Calculated properties

Crystal  Space group  System  observed  Method  Remark  Result
trigonal silicon disulfide  P3221  -  SiS2 (orthorhombic, Ibam): density 2.04 g/cm³  GGA-PBEsol  -  unit-cell parameter a 5.680 Å; c-axis lattice parameter 6.759 Å; ρ 2.432 g cm⁻³; mean distance to the closest neighbouring atom 2.143 Å; average distance from Si to its 4 nearest neighbors 2.146 Å
tetragonal HfThSi2O8 (100)  I-4m2  film thickness 6.9 Å  -  HSE06 hybrid DFT  -  theoretical energy band gap 5.61 eV
hexagonal boron nitride  P-6m2  2D slab, 4-layer  -  HSE06@PBE  doubtful  VBM depth below vacuum 6.67 eV
monoclinic BaSi6N8O  Cm  -  -  HSE06 hybrid DFT  -  theoretical largest energy gap near the Fermi level 5.646 eV; theoretical highest occupied to lowest unoccupied eigenvalue gap 5.646 eV
MgCuAl2 intermetallic  -  (001)-oriented slab, ca. 14 Å thick, outermost aluminum exchanged for germanium  -  GGA-PBEsol  -  workfunction 4.59 eV
Ti2NbRu3  Cmmm  -  -  GGA-PBEsol  -  atomic volume 14.6 Å3/atom
cubic aluminum indium nitride (Al3InN4)  P-43m  -  -  DFT-LDA  -  theoretical largest energy gap near the Fermi level 2.721 eV; theoretical highest occupied to lowest unoccupied eigenvalue gap 2.721 eV
tantalum diselenide  -  neutral Ta vacancy in a sheet, supercell of 36 atoms, under selenium-rich conditions  -  GGA-PBE  -  defect formation enthalpy ΔHf 2.00 eV
orthorhombic WMo intermetallic  Cmmm  (010) slab, film thickness 9.0 Å  -  GGA-PBE  -  surface formation energy 3.04 J/m2
orthorhombic tantalum pentoxide (010)  Cmmm  film thickness 19.7 Å  bulk Ta2O5 (phase not stated): band gap 3.9 eV  HSE06@PBE  -  theoretical energy band gap 2.77 eV
1T-TiSe2  P-3m1  -  -  PBE+D3(BJ)  -  density of states within about 0.2 eV of the Fermi energy 0.314 states/eV per atom; mean Fermi velocity ⟨vF⟩ 4.187 10⁵ m/s
monoclinic sodium palladium fluoride (Na2PdF4)  P21/c  -  a = 3.409, b = 5.611, c = 9.992 Å (single crystal, single-crystal structure determination, on the paper's own axes)  r2SCAN meta-GGA  -  ρ 3.974 g cm⁻³; mean distance to the closest neighbouring atom 2.059 Å; unit-cell parameter a 3.358 Å; length of lattice vector b 9.152 Å; c-axis lattice parameter 6.736 Å; angle β between the conventional lattice vectors a and c 112.8 deg
h-magnesium oxide (10-10)  P63/mmc  film thickness 12.1 Å  MgO (Fm-3m): electron affinity 1 eV  GGA-PBEsol  -  electron affinity χ 2.19 eV
Pt2SnSi  Pmn21  (100) surface, 5.4 Å film  -  GGA-PBEsol  -  workfunction 4.62 eV
orthorhombic nickel gallium arsenide (Ni2GaAs)  Pmn21  -  -  GGA-PBEsol  -  density of states within about 0.2 eV of the Fermi energy 0.391 states/eV per atom
orthorhombic NbV intermetallic  Cmmm  (010) slab, film thickness 4.6 Å  -  SevenNet-l3i5 (machine-learned potential)  -  surface formation energy 1.70 J/m2